Pd5TeW (space group P4/mmm) was studied in MACE-MPA-0 (machine-learned potential), where its atomic volume equals 17 Å^3/atom.

Within r2SCAN+D3(BJ)-ATM, AuPd3Sc4 (space group Pm) is found to have an atomic volume of 19 Å^3/atom.

cubic perovskite NbO3Sr (space group Pm-3m) was studied in MACE-MPA-0 (machine-learned potential), where its atomic volume equals 14 Å^3/atom. When NbO3Sr (Pnma) is measured, the volume is 13.07 Å³/atom (diffraction).

Within WC, CdPb2S4Sn (space group P4mm) is found to have an atomic volume of 24 Å^3/atom.

Within LDA, C34H30N4S2 (space group P-1) (at 2 GPa) (remark: doubtful: the cell isn't fully relaxed) is found to have an atomic volume of 8 Å^3/atom. In the lab, C34H30N4S2 (P-1) at ambient pressure shows a volume of 10.35 Å³/atom (293 K, diffraction).

Within vdW-DF2, CF4 (carbon tetrafluoride) (space group C2/c) (at 8 GPa) is found to have an atomic volume of 10 Å^3/atom. Measurements on CF4 (C2/c) at ambient pressure find a volume of 13.32 Å³/atom (diffraction).

Within PET-MAD-S 1.6 (machine-learned potential), Al6HfSc2Zr3 (space group C2) is found to have an atomic volume of 19 Å^3/atom.

Co3CuPt (space group R3m) (at 2.5 GPa) was studied in EAM (force field), where its atomic volume equals 12 Å^3/atom.

Pd2CuSn4 (space group R-3m) (+1% biaxial strain in the (11-20) plane) was studied in PBEsol, where its atomic volume equals 21 Å^3/atom.

Within PBEsol, Ag2CdGeSSe3 (space group P1) is found to have an atomic volume of 25 Å^3/atom.

Within r2SCAN, Al8Cu (space group I4/mmm) is found to have an atomic volume of 15 Å^3/atom.

BaZnO2 (barium zincate) (space group P3121) (-0.8% biaxial strain in the (10-10) plane) was studied in r2SCAN, where its atomic volume equals 17 Å^3/atom. In experiments on unstrained BaZnO2 (P3121), the volume is 16.84 Å³/atom (diffraction).

Within PBEsol, InBi (space group P21/m) is found to have an atomic volume of 29 Å^3/atom. When InBi (P4/nmm) is measured, the volume is 29.88 Å³/atom (diffraction).

CdPb4S3Se2 (space group I4/mmm) was studied in HSE06, where its atomic volume equals 27 Å^3/atom.

Within PET-OMat-S (machine-learned potential), VNi5 (space group C2/m) is found to have an atomic volume of 11 Å^3/atom.

BrClH4Hg2N2 (space group Pmm2) was studied in HSE06, where its atomic volume equals 16 Å^3/atom.

CoAgCuAl5 (space group P3m1) was studied in MACE-MPA-0 (machine-learned potential), where its atomic volume equals 15 Å^3/atom.

MnNi4V5 (space group P4/mmm) was studied in PBEsol, where its atomic volume equals 12 Å^3/atom.

Within r2SCAN, AuSbAs (space group P213) (at 4 GPa) is found to have an atomic volume of 22 Å^3/atom.

Within PBEsol, 2H-strontium nickelate (+2.4% biaxial strain in the (11-20) plane) is found to have an atomic volume of 12 Å^3/atom.

Within optB88-vdW, CSe2 (carbon diselenide) (space group Pa-3) is found to have an atomic volume of 30 Å^3/atom.

Within rev-vdW-DF2, HfTe2 (space group P63mc) (-1.6% biaxial strain in the (0001) plane) is found to have an atomic volume of 30 Å^3/atom.

C10H6B2F4N4 (space group C2/m) was studied in HSE06+D3(BJ), where its atomic volume equals 11 Å^3/atom. Experiment gives it a volume of 11.02 Å³/atom (295 K, diffraction).

Bi2Se2SnTe2 (space group Imm2) was studied in PBEsol, where its atomic volume equals 31 Å^3/atom.

CuGa2Hf6 (space group P-62m) was studied in PBEsol, where its atomic volume equals 19 Å^3/atom.

Au8Ag3 (space group C2/m) (-1.5% biaxial strain in the (001) plane) was studied in PBEsol, where its atomic volume equals 17 Å^3/atom.

Within PET-OMat-S (machine-learned potential), AuINi2O6 (space group R3) is found to have an atomic volume of 12 Å^3/atom.

Within PBEsol, Al3Au2GaMn2Rh4Ti4 (space group Fmm2) is found to have an atomic volume of 14 Å^3/atom.

Within r2SCAN, AuCrNNi2 (space group P4/mmm) (remark: not the ground state; doubtful) is found to have an atomic volume of 12 Å^3/atom.

Within SevenNet-0 (machine-learned potential), Ge4SSeTe2 (space group C2/m) is found to have an atomic volume of 24 Å^3/atom.

GaMg4Pb (space group P4/mmm) was studied in r2SCAN, where its atomic volume equals 24 Å^3/atom.

Within PET-OMat-S (machine-learned potential), Ni8ScTi2Zn4Zr (space group I4/mmm) is found to have an atomic volume of 13 Å^3/atom.